Simulation summary

At the DFT-r2SCAN level, BeCN2 [No. 7] shows a computed band gap of 2.38 eV. According to DFT-HSE06, BaPdO2 [No. 63] has a computed band gap of 2.32 eV. According to DFT-HSE06, RbAlSi2Te6 [No. 1] has a computed band gap of 2.18 eV. According to DFT-HSE06, K2MgBr4 [No. 139] has a computed band gap of 5.02 eV. At the r2SCAN+rVV10 level, CaSnPBr [R3m] shows a computed band gap of 1.40 eV. At the DFT-HSE06 level, Cs4UO5 [No. 87] shows a computed band gap of 3.18 eV. At the r2SCAN+rVV10 level, KAu2Bi [No. 129] shows a computed band gap of 0.55 eV. At the DFT-HSE06 level, NaAlMo2O8 [No. 164] shows a computed band gap of 5.34 eV. As measured, NaAlMo2O8 (monoclinic, C2/c) has an optical gap of 4.5 eV (ceramic, diffuse reflectance). According to r2SCAN+rVV10, NaBF4 [No. 82] has a computed band gap of 8.79 eV. At the DFT-HSE06 level, GeH2·NH3·H2O [P21/c] shows a computed band gap of 3.80 eV. According to DFT-r2SCAN, Li7TaO6 [No. 146] has a computed band gap of 5.01 eV. According to HSE06+D3, HgHCO2 [No. 12] has a computed band gap of 4.36 eV. At the DFT-HSE06 level, Sc2TeO6 [No. 162] shows a computed band gap of 3.71 eV. At the r2SCAN+rVV10 level, Zr3Mo2S10 [No. 149] shows a computed band gap of 0.60 eV. According to DFT-HSE06, CuGaCl4 [No. 112] has a computed band gap of 3.64 eV. According to r2SCAN+rVV10, LiSH [No. 9] has a computed band gap of 3.95 eV. According to DFT-HSE06, Cs2Te2 [No. 65] has a computed band gap of 1.13 eV. At the r2SCAN+rVV10 level, AlI3 [No. 14] shows a computed band gap of 3.45 eV. At the DFT-HSE06 level, K2Ti2O5·2H2O [No. 12] shows a computed band gap of 5.08 eV. At the DFT-PBE level, HfZrN [No. 160] shows a computed band gap of 0.00 eV. At the optB86b-vdW level, NbSeBr [No. 186] shows a computed band gap of 0.71 eV. According to DFT-r2SCAN, Zr2WC2P [R3m] has a computed band gap of 0.00 eV. According to an optimally tuned hybrid with spin-orbit coupling, ilmenite-type LiNbO3 has a computed band gap of 6.14 eV. As measured, LiNbO3 (R3c) has a band gap of 3.88 eV (UV absorption edge). According to DD-r2SCANH with spin-orbit coupling, LiInGeS4 [No. 82] has a computed band gap of 4.00 eV.